Calculated properties

Formula & Symmetry & Case & measured & Method & Remark & Atomic volume [A^3/atom] \\
\hline
Tl$_2$IrBr$_5$ & No. 123 & - & - & MACE-MPA-0 (machine-learned potential) & - & 35.3 \\
C$_{22}$Br$_{14}$ & No. 12 & - & - & rVV10 & - & 19.7 \\
K$_2$BiSbO$_4$ & No. 5 & - & - & DFT-PBEsol & - & 18.6 \\
NdOI & No. 129 & - & - & rVV10 & - & 25.4 \\
Sr$_2$Zr$_3$O$_8$ & No. 12 & - & - & rigid-ion Morse (force field) & - & 15.9 \\
Rh$_4$NiAuZn$_6$ & No. 139 & - & - & DFT-PBEsol & - & 13.3 \\
TaW4Cr4 & I4/mmm & -1% biaxial strain in the (001) plane & - & DFT-PBEsol & - & 13.8 \\
RhPd$_3$ & No. 65 & - & - & MS0 & - & 14.3 \\
HfTiMo$_2$O$_{10}$ & No. 2 & uniaxial strain ε = +0.8% along [001] & - & DFT-PBEsol & - & 15.8 \\
Sr$_2$TiBiSe$_6$ & No. 148 & - & - & DFT-PBEsol & - & 27.3 \\
hexagonal Ni$_3$In & - & (0001)-layered antiferromagnetic order & - & DFT-PBEsol & - & 12.5 \\
Ti$_8$SiC$_3$ & No. 166 & +2.4% (10$\bar{1}$0) biaxial strain & - & PET-OMat-S (machine-learned potential) & - & 15.3 \\
Cu$_4$In$_4$Se$_7$S & No. 44 & uniaxial strain ε = -2.4% along [010] & - & SG4 & - & 23.4 \\
Cd$_2$Pb$_3$O$_8$ & No. 12 & - & - & DFT (r2SCAN) & - & 15.2 \\
TaFeNi$_2$ & No. 139 & - & - & EAM (force field) & - & 12.0 \\
Cs$_2$MoF$_5$ & No. 123 & - & - & DFT (r2SCAN) & - & 22.9 \\
TiMoWO$_9$ & No. 99 & - & - & HISS & - & 13.8 \\
GaSiP & No. 160 & - & - & HSEsol & - & 19.9 \\
MoPtSe$_2$Te$_2$ & No. 164 & - & - & rev-vdW-DF2 & - & 23.3 \\
Ag$_2$PdO$_2$ & No. 71 & +1% (010) biaxial strain & unstrained Ag2PdO2 (Immm): volume 13.56 Å³/atom (diffraction) & DFT (LDA) & - & 13.0 \\
MnTiF$_6$ & No. 2 & - & - & DFT-PBEsol & - & 14.5 \\
V2CrMn & P4/mmm & - & - & HISS & - & 11.6 \\
Zn$_2$In$_2$GaGe & No. 1 & -0.8% (001) biaxial strain & - & DFT-PBEsol & - & 19.3 \\
V2B & I4/mcm & - & - & OFR2 & - & 10.3 \\
BN & No. 187 & uniaxial strain ε = +2% along [1$\bar{1}$00] & unstrained BN (F-43m): volume 5.91 Å³/atom (diffraction) & r2SCAN+rVV10 & - & 8.9 \\
NiPdIn$_2$ & No. 25 & -1% (001) biaxial strain & - & DFT-PBEsol & - & 15.9 \\
La$_2$Pd$_4$Al$_3$Si & No. 115 & +0.8% (100) biaxial strain & - & DFT-PBEsol & - & 19.0 \\
LaIrSiP & P4/nmm & - & - & TM & - & 19.5 \\
Mn2SnGe & I4mm & - & - & HISS & doubtful: the run may have ended in a false, metastable or unconverged electronic or spin state & 14.8 \\
TlAlF$_6$ & No. 148 & - & - & hybrid DFT (HSE06) & - & 13.6 \\
CSe$_2$ & No. 60 & pressure: 6 GPa & - & DFT (LDA) & - & 20.1 \\
Sc$_2$Au$_2$Ag$_3$ & No. 12 & - & - & PET-MAD-S 1.6 (machine-learned potential) & - & 18.2 \\